First-principles data

| formula | space group | case | theory | result | experiment |
|---|---|---|---|---|---|
| TiNbS | #129 | - | r²SCAN+D3(BJ) | density of electronic states g(E) within roughly 0.4 eV on either side of the Fermi level 0.590 states/eV per atom; maximum zone-centre vibrational frequency of the computational cell 360.9 1/cm | - |
| BeO | #223 | under 5 GPa | r²SCAN+D4 | atomic volume 8.1 Å3/atom | BeO (P63mc) at ambient pressure: volume 6.90 Å³/atom (diffraction) |
| B2 TiRu | - | uniaxial [111] strain of -1.5% | r²SCAN+SOC | density of electronic states g(E) within roughly 0.2 eV on either side of the Fermi level 0.224 states/eV per atom; mean carrier speed at the Fermi energy 7.472 10⁵ m/s; energy relative to the unstrained structure 2.599 meV/atom; uniaxial normal stress (compression negative) -3.815 GPa | - |
| TaV2SiC4 | #156 | - | r²SCAN+SOC | atomic volume 11.7 Å3/atom | - |
| Cd3Be2Se2Te3 | #160 | - | r²SCAN | atomic volume 27.7 Å3/atom | - |
| Hf2TiRu3Fe3Si3 | #44 | - | r²SCAN | density ρ 10.06 g/cm3; average nearest-neighbor distance ⟨dNN⟩ 2.541 Å; unit-cell parameter a 4.208 Å; b lattice parameter 12.63 Å; cell parameter along the c axis 5.961 Å; average distance from the Si site to its first coordination shell 2.713 Å | - |
| BaCoPtP2 | #119 | same cell size and shape as BaCoNiP2 | PBEsol+DMFT | largest lasting magnetic moment of any d shell in the paramagnetic regime 0.472 Bohr magnetons; largest instantaneous d-electron local moment 1.449 Bohr magnetons; quasiparticle mass renormalisation 1.500 | - |
| BaCdH2O2F2 | #6 | - | SevenNet-0 (machine-learned potential) | lowest zone-center optical phonon frequency (negative if imaginary) 18.59 1/cm | - |
| TiCoIrSn | I-4m2 | - | RPA@r²SCAN | ΔHf -0.48 eV per atom | - |
| LiSnP | P3m1 | - | vdW-DF-C09 | incompressibility 29 GPa | - |
| Ca2SnTe3 | #164 | - | GGA-PBEsol | incompressibility 42 GPa | - |
| Sc3Ag2Zn | #123 | same cell size and shape as Sc3Cu2Zn | GGA-PBEsol | density of electronic states g(E) within roughly 0.2 eV on either side of the Fermi level 0.817 states/eV per atom | - |
| Ca2CdO3 | #164 | - | r²SCAN | atomic volume 13.6 Å3/atom | - |
| W8Hg | #139 | uniaxial [001] strain of +2.4% | SG4 | density of electronic states g(E) within roughly 0.2 eV on either side of the Fermi level 0.758 states/eV per atom; energy relative to the unstrained structure 8.657 meV/atom; uniaxial normal stress (compression negative) 7.114 GPa | - |
| CoPt2Pd | #123 | - | r²SCAN-L | density of electronic states g(E) within roughly 0.2 eV on either side of the Fermi level 0.963 states/eV per atom; mean carrier speed at the Fermi energy 4.225 10⁵ m/s; spin polarization near EF -42.76 %; maximum spin magnetic moment on a single atom 2.066 Bohr magnetons | - |
| ZrTi2Nb6 | #69 | - | r²SCAN+D3(BJ)-ATM | calculated bandgap energy 0.00 eV | - |